Simulation summary

- Eu₂SnTiO₆ (P4/mmm): PBEsol largest local spin magnetic moment μ_spin 6.562 Bohr magnetons
- Ag₃Cu₃Sn₂ (Amm2), (001)-plane biaxial strain: +1.6%, cell clamped out of plane: LDA mean density of states in a window of roughly ±0.2 eV centred on E_F 0.275 states/eV per atom
- Cr3Se4, sheet: PBEsol average distance from each atom to its closest neighbor 2.500 angstrom, thickness between the outermost atoms 9.030 angstrom, unit cell dimension a 3.590 angstrom, mean distance between the Cr site and its first-shell neighbors 2.975 angstrom
- GaAlO₃ (P2₁), +1.5% uniaxial deformation along [100]: PBEsol maximum distance from O to its first-shell neighbors 1.901 angstrom, mean lateral strain ε_lat -0.317 %
- WNbSi₂ (Immm): PBEsol formation energy -0.13 eV atom⁻¹
- K₃BaSe₂I (P4/mmm): B3LYP computed electronic band gap 2.05 eV
- pre-perovskite PbTiO3 (I4/m): r2SCAN unit cell dimension a 12.47 angstrom, unit cell dimension c 3.790 angstrom, ρ 6.831 g/cm^3, average distance from each atom to its closest neighbor 1.919 angstrom; vs lab value: a = 12.385, c = 3.82 Å (293 K, diffraction); PbTiO3 (P4mm): density 7.9 g/cm³ (single crystal)
- ordered NiSi₀.₇₅Ge₀.₂₅ (Pm), +3% uniaxial deformation along [100]: LAK (remark: doubtful: the k-mesh, or the interpolation on it, may be too coarse) mean density of states in a window of roughly ±0.2 eV centred on E_F 0.278 states/eV per atom